{"formula": "RuIrSb₂Te₂", "sg": "No. 14", "xc": "r²SCAN", "calculated minimum direct band gap [eV]": 0.37}
{"formula": "La₂CdTe₄", "sg": "No. 227", "xc": "HSE", "calculated minimum direct band gap [eV]": 0.72, "calculated SOC-corrected band gap [eV]": 0.43}
{"formula": "Tl3In5S8", "sg": "Cc", "xc": "HSE", "calculated minimum direct band gap [eV]": 2.09, "calculated SOC-corrected band gap [eV]": 2.01}
{"formula": "CuHgAlSe₃", "sg": "No. 20", "xc": "HSE", "calculated minimum direct band gap [eV]": 1.23}
{"formula": "Mg₂ZnBeTe₄", "sg": "No. 82", "xc": "HSE", "calculated minimum direct band gap [eV]": 3.10, "calculated SOC-corrected band gap [eV]": 2.80}
{"formula": "Zr₃Sn₇O₂₀", "sg": "No. 13", "xc": "HSE", "calculated minimum direct band gap [eV]": 4.13, "calculated SOC-corrected band gap [eV]": 4.13, "theoretical density [g cm⁻³]": 6.57, "E_compound − E_competing phases [meV atom⁻¹]": 29}
{"formula": "Cu₂ZnGeO₄", "sg": "No. 122", "xc": "HSE", "calculated minimum direct band gap [eV]": 2.06, "calculated SOC-corrected band gap [eV]": 2.05, "theoretical density [g cm⁻³]": 4.86, "E_compound − E_competing phases [meV atom⁻¹]": 58}
{"formula": "AgAl₂₃Sn₁₂Te₁₂", "sg": "No. 1", "xc": "HSEsol", "calculated minimum direct band gap [eV]": 1.01, "calculated SOC-corrected band gap [eV]": 0.85, "E_compound − E_competing phases [meV atom⁻¹]": 117}
{"formula": "AgNpO4", "sg": "R-3m", "xc": "HSE", "calculated minimum direct band gap [eV]": 2.07}
{"formula": "Sr3Al2O6", "sg": "I4/mmm", "xc": "HSE", "calculated minimum direct band gap [eV]": 3.87, "observed": "Sr3Al2O6 (Pa-3): band gap 6.3 eV"}
{"formula": "Sr₅Ni₈Co₁₀O₃₆", "sg": "No. 2", "xc": "r2SCAN+U", "calculated minimum direct band gap [eV]": 1.68}
{"formula": "Li₄Mg₅Ta₂O₁₂", "sg": "No. 5", "xc": "HSE", "calculated minimum direct band gap [eV]": 5.63}
{"formula": "Rb₂NaVSe₄", "sg": "No. 70", "xc": "HSE", "calculated minimum direct band gap [eV]": 2.21, "calculated SOC-corrected band gap [eV]": 2.20}
{"formula": "BaAl₄O₇", "sg": "No. 62", "xc": "HSE", "calculated minimum direct band gap [eV]": 6.13, "calculated SOC-corrected band gap [eV]": 6.03}
{"formula": "CaTe₂O₅", "sg": "No. 60", "xc": "HSE", "calculated minimum direct band gap [eV]": 3.90}
{"formula": "tellurite (tellurium(IV) oxide)", "xc": "HSE", "calculated minimum direct band gap [eV]": 3.42, "observed": "optical gap 3.7 eV (optical absorption)"}
{"formula": "LiZr₂N₃", "sg": "No. 151", "xc": "r²SCAN", "calculated minimum direct band gap [eV]": 1.25}
{"formula": "ordered CdTe₀.₅S₀.₅", "sg": "No. 33", "xc": "HSE", "calculated minimum direct band gap [eV]": 1.78, "calculated SOC-corrected band gap [eV]": 1.61}
{"formula": "YbAlV₂O₈", "sg": "No. 12", "xc": "HSE", "calculated minimum direct band gap [eV]": 4.22, "theoretical density [g cm⁻³]": 4.75, "E_compound − E_competing phases [meV atom⁻¹]": 40}
{"formula": "SrPoO3", "sg": "R-3", "xc": "HSE", "calculated minimum direct band gap [eV]": 4.08}
{"formula": "Y₂Mo₃N₆", "sg": "No. 193", "xc": "r2SCANh", "calculated minimum direct band gap [eV]": 0.64, "calculated SOC-corrected band gap [eV]": 0.63, "theoretical density [g cm⁻³]": 7.09, "E_compound − E_competing phases [meV atom⁻¹]": -68}
{"formula": "Al₂HfO₅", "sg": "No. 10", "xc": "HSE", "calculated minimum direct band gap [eV]": 5.64}
{"formula": "Pr₂ZrS₅", "sg": "No. 62", "xc": "HSE", "remark": "4f levels left out", "calculated minimum direct band gap [eV]": 1.80, "calculated SOC-corrected band gap [eV]": 1.78}
{"formula": "ordered As₂Se₁.₅S₁.₅", "sg": "No. 8", "xc": "r2SCAN+rVV10", "calculated minimum direct band gap [eV]": 1.10}
{"formula": "Ga₂GeO₅", "sg": "No. 58", "xc": "HSE", "calculated minimum direct band gap [eV]": 4.50, "theoretical density [g cm⁻³]": 4.92, "E_compound − E_competing phases [meV atom⁻¹]": -4, "observed": "density 4.98 g/cm³"}
{"formula": "ordered Rb₀.₅Na₀.₅In₀.₅Al₀.₅F₃", "sg": "No. 216", "xc": "r2SCAN+rVV10", "calculated minimum direct band gap [eV]": 4.70}
{"formula": "zirconium disulphide", "sg": "No. 58", "xc": "HSEsol", "calculated minimum direct band gap [eV]": 1.14, "calculated SOC-corrected band gap [eV]": 1.13, "theoretical density [g cm⁻³]": 3.92, "E_compound − E_competing phases [meV atom⁻¹]": 113, "observed": "ZrS2 (P-3m1): band gap 1.82 eV; ZrS2 (hexagonal, P-3m1): density 3.82 g/cm³ (theoretical density)"}
{"formula": "SnGeO₃", "sg": "No. 148", "xc": "HSE", "calculated minimum direct band gap [eV]": 3.94}
{"formula": "calcium magnesium orthosilicate olivine", "xc": "PBE0", "calculated minimum direct band gap [eV]": 7.26, "theoretical density [g cm⁻³]": 3.05, "observed": "density 3.016 g/cm³ (monticellite)"}
{"formula": "GeAs", "sg": "C2/m", "xc": "HSE", "calculated minimum direct band gap [eV]": 1.89, "calculated SOC-corrected band gap [eV]": 1.72, "observed": "GeAs (monoclinic layered, C2/m): band gap 0.8 eV (single crystal, 77 K, scanning tunnelling spectroscopy)"}
{"formula": "ordered Mg₀.₅Cd₀.₅BeTe₂", "sg": "No. 121", "xc": "HSE", "calculated minimum direct band gap [eV]": 2.93}
{"formula": "Cu₃Be₄Al₅O₁₆", "sg": "No. 2", "xc": "r2SCAN+U", "calculated minimum direct band gap [eV]": 1.39}